HSE06 predicts that SrIn2O4 (Ama2) has a computed energy gap of 2.89 eV. In experiments on SrIn2O4 (tunnel structure, Pnma), the band gap is 3.6 eV.
PET-OMat-S (machine-learned potential) gives Ni4Pt3 (Imm2, No. 44) a Voigt–Reuss–Hill shear modulus of 77.74 GPa, a Young's modulus E in the Hill approximation of 208.0 GPa, a VRH Poisson's ratio of 0.338, a polycrystalline longitudinal sound velocity of 4.610 km s⁻¹, a polycrystalline shear wave velocity of 2.282 km s⁻¹ and a Debye temperature from elastic wave velocities of 324.1 K.
r²SCAN predicts that CsCl-type ruthenium aluminide has a C44 of 136.0 GPa, a VRH Poisson's ratio of 0.274, a polycrystalline longitudinal sound velocity of 6.901 km s⁻¹, a polycrystalline shear wave velocity of 3.848 km s⁻¹ and a Debye temperature from elastic wave velocities of 538.9 K. Experiment gives it a Poisson's ratio of 0.28 (polycrystal, experimental column of Table 8).
HSE06 predicts that CuAlSnSe4 (Imma) has a computed energy gap of 0.75 eV. As measured, CuAlSnSe4 (tetragonal) has a band gap of 1.9 eV.
r²SCAN predicts that NiSn4 (P3121, No. 152) has a K0 of 66 GPa.
r²SCAN gives Mo3NbCN3 (Amm2) (on the lattice of Zr3NbCN3) a density of states within about 0.2 eV of the Fermi energy of 0.720 states/eV per atom.
HSE06+D3 gives TaNb2Se6H3 (Cm, No. 8) (Cm order with 33% unlike pairs) a volume per atom of 16.7 A^3/atom.
HSE06 gives triclinic CaGe2O5 a volume per atom of 11.4 A^3/atom. In the lab, CaGe2O5 (P-1) shows a volume of 11.35 Å³/atom (diffraction).